Calculated properties

crystal & space group & case & functional & result & lab value \\
\hline
hcp Mg & P63/mmc & +0.5% biaxial strain in the (0001) plane & PBEsol & ρλ figure of merit for c-axis transport 8.991 10⁻¹⁶ Ω m²; elastic strain energy 0.348 meV atom⁻¹; mean in-plane stress σ∥ (positive = tensile) 0.403 GPa & - \\
RbInSe2 & R-3m, No. 166 & - & PBEsol & mean atomic volume 28.3 Å³/atom & RbInSe2 (C2/c): volume = 32.77 Å³/atom (diffraction) \\
Ba2MgWS6 & Fm-3m & - & HSE06 & calculated min. direct gap 0.476 eV & - \\
Cu3Al & Pm-3n, No. 223 & - & PBEsol & ρ 7.443 g/cm^3; avg. NN distance rNN 2.366 Å; lattice parameter along the a axis 4.596 Å; average distance from the Cu site to its 14 nearest neighbors 2.671 Å & - \\